First-principles data

When Rb2SrMgSb2 [P-4m2, No. 115] is calculated with optB88-vdW (remark: doubtful: it includes the strain energy of another functional's geometry), the formation energy from the elements is -0.81 eV atom⁻¹.
When Sn2AsS [R-3m] (-3.6% uniaxial strain along [11-20], other dimensions held) is calculated with r²SCAN (remark: doubtful), the elastic strain energy is 9.023 meV atom⁻¹.
When Zn4SeS2Te [Cm, No. 8] (+3.6% uniaxial strain along [100], other dimensions held) is calculated with DD-RSH-CAM, the computed E_g is 1.87 eV.
We ran HISS on YVO4 [I41/amd] and found that its computed E_g is 5.21 eV. Measurements on it find an optical gap of 4.0 eV (approximate absorption edge).
When NiGe [P4/nmm, No. 129] is calculated with GGA-PBEsol, the formation energy from the elements is -0.27 eV atom⁻¹.
When Cu2P [Fm-3m, No. 225] is calculated with optB86b-vdW, the computed E_g is 0.00 eV.
When Ti4VPd3 [P4/mmm, No. 123] is calculated with LDA, the computed E_g is 0.00 eV.
When CsPbBr3 [R-3c, No. 167] (+3% biaxial strain in the (0001) plane) is calculated with LDA, the computed E_g is 1.46 eV.
When KGaSi [P-6m2, No. 187] is calculated with GGA-PBEsol, the formation energy from the elements is -0.12 eV atom⁻¹.
When L12 TiNi3 is calculated with WC, the lowest optical phonon frequency at Γ (imaginary shown as negative) is 180.3 cm⁻¹.
We ran HSE06+BSE on RbHgScF6 [P312, No. 149] and found that its E_b^exc of the direct-exciton ground state is 2.224 eV, its E_opt (first bright exciton) is 3.193 eV and its refractive index at λ = 589 nm from the Bethe–Salpeter equation is 1.580.
When LiZnP [F-43m, No. 216] (at 9 GPa) is calculated with PBEsol on HSE06 bands + SOC, the direction-averaged μ_e at 300 K is 389.6 cm²/Vs and the Tr(μ_h)/3 at T = 300 K is 259.4 cm²/Vs. Experiment gives LiZnP (F-43m) at ambient pressure an electron mobility of 5.7 cm²/(V s) and a hole mobility of 25 cm²/(V s).
We ran LAK on ScCu2Si2 [Fmmm, No. 69] and found that its density of states N(E) averaged over approximately E_F ± 0.4 eV is 0.223 states/eV per atom.
We ran GGA-PBEsol on MgYPt2 [Fm-3m, No. 225] and found that its K_0 is 122 GPa.
When Cs2NaP [P6_3/mmc, No. 194] is calculated with r²SCAN, the m_e* is 0.20 m_e.
We ran PET-OMat-S (machine-learned potential) on LiZnN [R3m, No. 160] (remark: without LO-TO splitting) and found that its highest phonon wavenumber at q = 0 (without LO–TO splitting) is 1943 cm⁻¹.
We ran r²SCAN on AuInSb [P3m1, No. 156] and found that its formation energy from the elements is -0.09 eV atom⁻¹.
When La2GaSi3 [Pmm2] is calculated with r2SCAN+SOC, the formation energy from the elements is -0.73 eV atom⁻¹.
We ran HSEsol on MgSiN2 [P3m1, No. 156] and found that its computed E_g^dir is 2.925 eV. As measured, MgSiN2 (Pna21) has a smallest direct gap of 6.35 eV (film, optical transmittance).
When MgTa2Sn [P4/mmm, No. 123] is calculated with WC, the formation energy from the elements is 0.12 eV atom⁻¹.
When LaRu2In2C [P4/mmm, No. 123] is calculated with PET-OMAD-S (machine-learned potential), the volume per atom is 17.9 A^3/atom.
When RbLi2BiBr3Cl3 [P1] (-1% biaxial strain in the (100) plane) is calculated with HISS, the computed E_g^dir is 4.864 eV.
We ran MACE-MPA-0 (machine-learned potential) on Al4NSb3 [I-42m, No. 121] (remark: without LO-TO splitting) and found that its highest phonon wavenumber at q = 0 (without LO–TO splitting) is 504 cm⁻¹.
We ran r²SCAN on Bi2ZrO5 [Cmc21] (remark: without LO-TO splitting) and found that its highest phonon wavenumber at q = 0 (without LO–TO splitting) is 802 cm⁻¹.
We ran r2SCAN0 on MgGeS2 [P6_3mc, No. 186] and found that its computed E_g^dir is 3.660 eV.
We ran HSE on Cd4SbAsCl2 [I-4, No. 82] (remark: without LO-TO splitting) and found that its highest phonon wavenumber at q = 0 (without LO–TO splitting) is 232 cm⁻¹.
We ran DD-RSH-CAM on LiCd2GaTe4 [I-42m, No. 121] (at 3 GPa) and found that its computed E_g is 2.61 eV.
When MgCdSTe [R3m, No. 160] (+2% biaxial strain in the (0001) plane, other dimensions held) is calculated with GLLB-SC, the computed E_g is 2.14 eV.
When Al2S3 [Imm2, No. 44] is calculated with PET-MAD-S 1.6 (machine-learned potential), the direction-averaged lattice contribution to the thermal conductivity at 300 K is 18.70 W/(m·K) and the average lattice thermal conductivity of the isotopically pure crystal at 300 K is 18.99 W/(m·K).
We ran HSE on LiBaOH [P4/nmm] and found that its computed E_g^dir is 3.319 eV.
We ran GGA-PBEsol on Co3Ga2Ge2 [Immm] and found that its volume per atom is 12.8 A^3/atom.
We ran GGA-PBEsol on BaAuO2 [C2/m] and found that its average high-frequency dielectric constant is 6.026 and its orientationally averaged refractive index in the long-wavelength limit is 2.455.